Calculated properties

ordered InP0.375As0.625 [Pm, monoclinic], -1% biaxial strain in the (001) plane by DFT (r2SCAN) → longest As–neighbour distance in the first coordination sphere 2.643 Å, lattice strain perpendicular to the (001) planes 0.592 %
ScB3N4 [P-6m2, hexagonal] by DFT (LDA) → DOS within ~0.2 eV of EF 0.147 states/eV per atom
Mn3Co2NiSi6 [Cmmm] by MACE-MPA-0 (machine-learned potential) → cell volume per atom 13.2 Å³/atom
lithium copper niobium oxide (Li3Cu4NbO8) [C2/m, monoclinic], -2.4% uniaxial strain along [001] by DFT (PBEsol) → DOS within ~0.4 eV of EF 0.248 states/eV per atom, spin polarisation in the vicinity of the Fermi level -1.18 %, maximum local spin moment 0.532 μ_B, E(ε) − E(0) 2.960 meV/atom, σ_uniaxial (tensile > 0) -4.036 GPa
lead copper oxide (PbCuO2) [P4/nmm, tetragonal], -0.8% biaxial strain in the (001) plane by rev-vdW-DF2 → a-axis lattice constant 3.831 Å, cell length c 8.608 Å, density 7.958 g/cc, mean nearest-neighbor separation 2.044 Å, d_min(Pb–first shell) 2.316 Å, longest Pb–neighbour distance in the first coordination sphere 2.316 Å
HfSiO4 [F-43m, cubic] by DFT (PBE) → a-axis lattice constant 8.244 Å, density 3.207 g/cc, mean nearest-neighbor separation 1.684 Å, d_min(O–first shell) 1.633 Å, longest O–neighbour distance in the first coordination sphere 1.633 Å [observed: HfSiO4 (hafnon, I41/amd): density = 6.97 g/cm³ (calculated from X-ray cell, synthetic)]
potassium bismuth zirconium oxide (KBiZr2O6) [Fm-3m, cubic] by r2SCAN+SOC → average electron effective mass 0.35 m_e
TiNb3Li4 [Im-3m], -1% biaxial strain in the (111) plane by MACE-MPA-0 (machine-learned potential) → E(ε) − E(0) 1.427 meV/atom, mean in-plane stress σ∥ (positive = tensile) -1.556 GPa
Nb4CN3 [P3m1] by MS2 → calculated electronic band gap 0.00 eV
ordered In0.75Al0.25N [Pm, monoclinic], on the lattice of In3GaN4 by DFT (PBEsol) → calculated Eg (direct) 0.294 eV
lithium magnesium phosphide (LiMgP) [P4/nmm, tetragonal] by HSE06@PBE → calculated Eg (direct) 2.441 eV
yttrium nickel silicide (Y3Ni6Si2) [Im-3m, cubic], +2.4% uniaxial strain along [111], other dimensions held by DFT (PBE) (remark: doubtful: the average over energy may be far from the value at the Fermi level itself, and can even change the other way) → DOS within ~0.4 eV of EF 0.781 states/eV per atom
vanadium germanide (VGe3) [Pm-3n, cubic], +1.5% uniaxial strain along [111], other dimensions held by DFT (PBEsol) (remark: doubtful) → spin polarisation in the vicinity of the Fermi level -36.08 %
ordered Mg0.5Zn0.5Se [Cm, monoclinic] by DFT (PBEsol) → density 4.240 g/cc, mean nearest-neighbor separation 2.475 Å, a-axis lattice constant 15.10 Å, lattice constant b 4.085 Å, cell length c 7.110 Å, conventional unit-cell parameter β 117.8 degrees
molybdenum arsenide (MoAs) [P63/mmc, hexagonal] by DFT (PBEsol) → density 8.949 g/cc, mean nearest-neighbor separation 2.535 Å, a-axis lattice constant 3.313 Å, cell length c 13.34 Å, average distance from the As site to its 6 nearest neighbors 2.538 Å
CdZnO2 [R3m], +0.5% biaxial strain in the (11-20) plane by DFT (PBE) → lowest zone-centre optic mode frequency (negative when imaginary) 61.44 cm^-1
InGaO3 [R-3], -2% biaxial strain in the (0001) plane by DFT (PBE) (remark: without LO-TO splitting) → top zone-centre optical mode 634 cm^-1
SiC [I-4m2, tetragonal], -1% biaxial strain in the (001) plane by DFT (PBEsol) → lattice strain perpendicular to the (001) planes 0.656 %
lead zirconium titanium oxide (Pb2ZrTiO6) [Pmm2, orthorhombic], -0.5% biaxial strain in the (001) plane by DFT (r2SCAN) (remark: doubtful) → hole effective mass mh* harmonically averaged over directions 0.552 m_e
magnesium titanium cobalt carbide (MgTiCo6C2) [P4/mmm, tetragonal], +2% uniaxial strain along [100] by DFT (PBE) (remark: doubtful: the average over energy may be far from the value at the Fermi level itself, and can even change the other way) → DOS within ~0.2 eV of EF 0.448 states/eV per atom
WTaCN [Pmm2, orthorhombic] by MS2 → DOS within ~0.2 eV of EF 0.073 states/eV per atom
ordered Ta0.25Nb0.75P [P1, triclinic], Cm order by PET-OMat-S (machine-learned potential) → cell volume per atom 16.1 Å³/atom
wurtzite CuI [P63mc] by DFT (LDA) → calculated electronic band gap 1.62 eV [observed: CuI (sphalerite, F-43m): band gap = 2.95 eV (298 K, direct)]
barium manganese cobalt fluoride (Ba2Mn2CoF10) [C2/m, monoclinic] by DFT (r2SCAN) → maximum local spin moment 4.610 μ_B
W2SSe3, sheet by DFT (r2SCAN) (remark: doubtful) → electron affinity 3.61 eV
Nb2Ti3C2N3 [Imm2, orthorhombic], -2.25% biaxial strain in the (001) plane by DFT (PBEsol) → cell volume per atom 9.7 Å³/atom
ordered Sr0.5Ca0.5Te [P4/mmm, tetragonal] by GW (G0W0@PBE) → calculated electronic band gap 2.93 eV
Pb5C3Ge2 [Imm2, orthorhombic] by DFT (LDA) → cell volume per atom 21.3 Å³/atom
rubidium bromide (RbBr) [F-43m, cubic] by MACE-MPA-0 (machine-learned potential) → cell volume per atom 58.5 Å³/atom [observed: RbBr (Fm-3m): volume = 40.65 Å³/atom (diffraction)]
GeSb2Te4, 2D form by MACE-MPA-0 (machine-learned potential) → lowest zone-centre optic mode frequency (negative when imaginary) 26.83 cm^-1
NaCrTeS4 [P2/m], -4.5% uniaxial strain along [010] by DFT (PBE) → longest S–neighbour distance in the first coordination sphere 2.950 Å, mean lateral strain ε_lat 1.058 %
Ca3CTe [Pm-3m, cubic] by PBEsol+D3(BJ) → lowest zone-centre optic mode frequency (negative when imaginary) 90.92 cm^-1